PET-OMat-S (machine-learned potential) gives InAlSb2 in P3m1, #156 a lowest optical phonon frequency at Γ (imaginary shown as negative) of 36.98 cm⁻¹. DFT-PBEsol gives CdS in P6_3mc, #186 a calculated lowest direct band-gap energy E_dir of 1.030 eV. When CdS (sphalerite, F-43m) is measured, the band gap is 2.42 eV (298 K). DFT-PBEsol gives ScAlN2 in P-4m2, #115 a calculated Eg of 2.02 eV. SevenNet-l3i5 (machine-learned potential) gives MgOsP2 in R3m, #160 a lowest optical phonon frequency at Γ (imaginary shown as negative) of 63.61 cm⁻¹. PET-OMat-S (machine-learned potential) predicts that Si5C4Ge in R3m, #160 has a lowest optical phonon frequency at Γ (imaginary shown as negative) of 41.44 cm⁻¹. GFN1-xTB (tight binding) predicts that GeSi2N4 in Cc, #9 (uniaxial [100] strain of +1.6%) has an E_strained − E_unstrained of 1.455 meV/atom and a stress along the uniaxial loading direction (positive for tension) of 2.707 GPa. DFT-PBEsol gives MgNb2O6 in P2/c an enthalpy of formation of -2.77 eV/atom. In the lab, MgNb2O6 (Pbcn) shows a formation enthalpy of -2576 kJ/mol (powder, DSC heat of reaction of MgO with Nb2O5). DFT-PBE gives TaVO5 in Pm, #6 a lattice parameter a of 3.838 Å, a lattice parameter b of 3.680 Å, a cell length c of 6.528 Å, a mass density of 5.724 g/cm3, a mean NN distance of 1.830 Å and a β (conventional cell) of 101.1 degrees. vdW-DF-cx gives Ba2OCl2 in Ibam, #72 (remark: without LO-TO splitting) an ω_max(Γ) of 433 cm⁻¹. SevenNet-0 (machine-learned potential) gives Zr6PtZn in Pm-3, #200 an average volume per atom of 20.5 A^3/atom. PET-MAD-S 1.6 (machine-learned potential) gives B20 CoGe in P2_13, #198 (under 6 GPa pressure) an average volume per atom of 11.5 A^3/atom. DFT-PBEsol predicts that TiIrSi in Pnma (+3.6% uniaxial strain along [010]) has a lattice parameter a of 6.138 Å, a lattice parameter b of 3.983 Å, a cell length c of 7.110 Å, a mass density of 10.24 g/cm3, a mean NN distance of 2.468 Å and a shortest center-to-vertex distance in the Si coordination polyhedron of 2.376 Å. DFT-PBE gives LaZn2 in Imma, #74 a DOS within ~0.2 eV of EF of 0.808 states/eV per atom. DFT-r2SCAN predicts that Li4Ti5Mn3O16 in Cm has a magnetic moment of 0.18 μB per atom. DFT-PBE gives TaMo in Pm-3m, #221 an average volume per atom of 16.8 A^3/atom. DFT-PBE predicts that TiPtSi in Pnma, #62 has a Voigt–Reuss–Hill shear modulus of 96.40 GPa and an isotropic Young's modulus in the Voigt–Reuss–Hill (VRH) scheme of 247.1 GPa. DFT-PBE gives an ultrathin sheet of Y2Te2Se a CBM depth below vacuum of 4.56 eV. SevenNet-0 (machine-learned potential) predicts that BaGdSi4 in Immm, #71 (remark: doubtful: it relaxed to a cell whose proportions differ from the given one's by over 8%) has a lowest optical phonon frequency at Γ (imaginary shown as negative) of -63.50 cm⁻¹. EAM (force field) predicts that NiAg in R-3m, #166 (uniaxial [0001] strain of +1%) has a lowest optical phonon frequency at Γ (imaginary shown as negative) of 90.07 cm⁻¹. PBEsol0 predicts that Sb4Se3Te3 in Pm, #6 (uniaxial [100] strain of -1%) has a calculated lowest direct band-gap energy E_dir of 1.517 eV. DFT-PBEsol predicts that HfZrVN3 in Imm2 has a longest N bond length in the first coordination shell of 2.277 Å. DFT-PBEsol gives HfZrO4 in Pc, #7 (-2.4% (001) biaxial strain, out-of-plane dimension fixed) an E_strained − E_unstrained of 21.18 meV/atom and a mean biaxial stress (tension positive) of -12.40 GPa. DFT-PBEsol gives an ultrathin sheet of GeBi2Te4 a lattice parameter a of 4.264 Å, a mean NN distance of 3.000 Å, a z_max − z_min of the atomic positions of 11.11 Å, a shortest center-to-vertex distance in the Bi coordination polyhedron of 3.026 Å and a longest Bi bond length in the first coordination shell of 3.221 Å. rigid-ion Morse (force field) predicts that MgZn5O6 in P3m1 (+3% uniaxial strain along [1-100]) has an E_strained − E_unstrained of 3.267 meV/atom and a stress along the uniaxial loading direction (positive for tension) of 3.039 GPa. DFT-PBEsol gives rutile TiO2 a calculated lowest direct band-gap energy E_dir of 1.831 eV. Experiment gives TiO2 (P42/mnm) a smallest direct gap of 3.2 eV (rutile). PBE+U gives FeHfF7 in P2_1/m, #11 a lattice parameter a of 5.442 Å, a lattice parameter b of 5.499 Å, a cell length c of 8.792 Å and a β (conventional cell) of 98.10 degrees. DFT (LDA) gives HfZr2TiO8 in C222, #21 a conduction-band effective mass of 0.78 mₑ. DFT-r2SCAN gives Cd3Mn2O5 in P-1, #2 a highest spin magnetic moment among all atomic sites of 4.510 μB. DFT-PBE predicts that ZrNb5N6 in R32, #155 ((10-10) biaxial strain, ε = +1.5%) (remark: doubtful: the average over energy may be far from the value at the Fermi level itself, and can even change the other way) has a DOS within ~0.4 eV of EF of 0.294 states/eV per atom. SCAN predicts that FeCl3 in Pm-3m (at 6 GPa) has a magnetic moment of 0.00 μB per atom. DFT-r2SCAN gives Ag2CaSiO4 in I-42m, #121 a calculated lowest direct band-gap energy E_dir of 1.404 eV. MACE-MPA-0 (machine-learned potential) gives ZrTiS4 in P-4m2, #115 an average volume per atom of 19.2 A^3/atom.